Computed values

Formula & Space group & Case & Method & Calculated minimum direct energy gap [eV] & experimental value \\
\hline
löllingite (iron diarsenide) & - & - & PBEsol & 0.453 & - \\
PbSnI4 & R-3m & +1.5% biaxial strain in the (0001) plane, other dimensions held & LDA & 1.808 & - \\
ZrOS & F-43m & - & GW (G₀W₀@PBE) & 2.078 & - \\
GaInP$_{2}$ & P3m1, no. 156 & biaxial ε$_{∥}$ = -0.8%, (0001) plane & HSE06@PBE & 1.248 & unstrained Ga0.5In0.5P (alloy, F-43m): band gap = 1.85 eV (direct) \\
MgCuNaTe$_{2}$ & P$\bar{4}$m2, no. 115 & - & PBE+D3(BJ)+SOC & 0.957 & - \\
Al$_{4}$SbAs$_{2}$P & P$\bar{4}$2m, no. 111 & - & HSE06@PBE & 1.245 & - \\
Ta2O5 & Cmmm & +3% biaxial strain in the (001) plane, other dimensions held & AM05 & 2.711 & unstrained Ta2O5 (Amm2): band gap = 4.0 eV (powder, diffuse reflectance) \\
SnSi5C6 & P31m & - & r²SCAN & 2.833 & - \\
SiGe & Pmma & at 1.5 GPa & HSE06 & 1.135 & - \\
magnesium carbodiimide & R$\bar{3}$m, no. 166 & - & GW (G₀W₀@PBE) & 6.504 & - \\
thallous iodide & Cmcm, no. 63 & - & GW (G₀W₀@PBE) & 3.029 & band gap = 2.8 eV \\
Sn2S3Se & P3m1 & +0.5% biaxial strain in the (0001) plane & PBE0@PBE & 2.477 & - \\
TiSi$_{4}$C$_{5}$ & R3m, no. 160 & under an applied pressure of 6 GPa & GFN1-xTB (tight binding) & 0.944 & - \\
ZnSiS$_{3}$ & R3c, no. 161 & -1% strain applied along the [0001] axis & PBE & 0.527 & - \\
cesium thallium trichloride & Fm$\bar{3}$m, no. 225 & biaxial ε$_{∥}$ = -3%, (001) plane & PBEsol & 1.131 & - \\
W2Mo2Se7Te & P3m1 & - & WC & 1.343 & - \\